Computed values

With r2SCAN meta-GGA, we obtain for Ba2CdAs2 (Ibam) an average volume per atom of 32.9 Å³/atom. When Ba2CdAs2 (Cmc21) is measured, the volume is 32.18 Å³/atom (150 K, diffraction). With r2SCAN+U, we obtain for Sc2V3O6 (Pnma, orthorhombic) a mass density of 4.61 g cm⁻³. With r2SCAN+U, we obtain for Li2MnTiO4 (Imma) a formation energy per atom of -2.58 eV/atom. With HSE06 with spin-orbit coupling where it matters, at 300 K, we obtain for Tl4ScIn3S8 (Cc) (carriers: holes) a HSE06 hole DOS mass of 1.18 m_e. Calculations on SrHf2Ta2N5 (R-3m, rhombohedral) with r2SCAN meta-GGA yield a K_0 of 239 GPa. With r2SCAN meta-GGA, we obtain for a (110)-oriented Zr3Al surface (Pm-3m, cubic) a workfunction of 3.86 eV. With r2SCAN meta-GGA, we obtain for DyOCl (R-3m, rhombohedral) a K_0 of 30 GPa. With HSE06 hybrid DFT, we obtain for CuCdGeO4 (Imma, orthorhombic) a calculated minimum direct energy gap of 2.80 eV, a mass density of 6.49 g cm⁻³ and an energy above the lowest-energy combination of other phases of 29 meV per atom. Calculations on SbB3N3Cl3 (P21, monoclinic) with r2SCAN+rVV10 yield a calculated bandgap energy of 2.63 eV. Calculations on Ti3Co4Al8 (Fm-3m, cubic) with r2SCAN meta-GGA yield an average volume per atom of 13.4 Å³/atom. Calculations on H(i) in orthorhombic perovskite SmScO3 with r2SCAN meta-GGA (remark: 4f moments left out) yield a H binding energy (one added atom) of -2.87 eV, a V(host + one H atom) − V(host) of 3.0 Å³ and a change in the cell's net magnetic moment due to a single hydrogen interstitial of 1 μB. Calculations on Be2SiC2 (P-4m2, tetragonal) with r2SCAN meta-GGA yield a mass density of 2.85 g cm⁻³, an energy above the lowest-energy combination of other phases of 32 meV per atom and a cohesive energy of 5.76 eV/atom. With r2SCAN meta-GGA, we obtain for MgAl2SiN4 (Pmn21, orthorhombic) a mass density of 3.21 g cm⁻³, an energy above the lowest-energy combination of other phases of 4 meV per atom and a cohesive energy of 5.59 eV/atom. Calculations on SnS2 (R-3m, rhombohedral) with r2SCAN+rVV10 yield a calculated minimum direct energy gap of 1.57 eV. When SnS2 (CdI2 type (C6), P-3m1) is measured, the smallest direct gap is 2.88 eV (direct transition, optical absorption). Calculations on Be7C2N2 (Pmma, orthorhombic) with a learned potential, on a structure that the potential relaxed and DFT didn't yield a V_MLIP (MLIP-relaxed geometry, not DFT-relaxed) of 6.71 Å³/atom, a MLIP formation energy (MLIP-relaxed structure, no DFT relaxation) of -0.688 eV/atom and a ML-potential decomposition energy (negative if stable, structure relaxed by the potential and not by DFT) of 60 meV per atom. With r2SCAN meta-GGA, we obtain for Sc3Rh2Pt7 (P4/mmm, tetragonal) a formation energy per atom of -1.02 eV/atom. With r2SCAN meta-GGA, we obtain for Ag2In8As7Te3 (P1, triclinic) a mass density of 5.70 g cm⁻³, an energy above the lowest-energy combination of other phases of 45 meV per atom, a cohesive energy of 2.91 eV/atom and a D(E_F) of 0.01 per eV per atom. Calculations on NaMgSbO4 (Pbcn, orthorhombic) with r2SCAN meta-GGA yield a calculated minimum direct energy gap of 3.46 eV. Calculations on a (11-1)-oriented Sn(PO4)F surface (C2/c, monoclinic) with r2SCAN meta-GGA yield a surface formation energy of 1.08 J m-2. With r2SCAN meta-GGA, we obtain for Al8CrW11O48 (P2) a magnetic moment of 0.00 μ_B/atom. With r2SCAN+rVV10, we obtain for Na8(O2)(OH)6 (P-1, triclinic) an average volume per atom of 10.6 Å³/atom. With r2SCAN meta-GGA, we obtain for L12 TiIr3 (Pm-3m, cubic) a K_0 of 320 GPa. Calculations on a (0001)-oriented Rb14Si4Te3F24 surface (R3, rhombohedral) with r2SCAN meta-GGA yield a semilocal ionization energy of 3.41 eV and an electron affinity E_ea calculated with a semilocal XC functional of 0.45 eV. Calculations on Fe(NO3)F (Pna21, orthorhombic) with r2SCAN+U+rVV10 yield a magnetic moment of 0.00 μ_B/atom.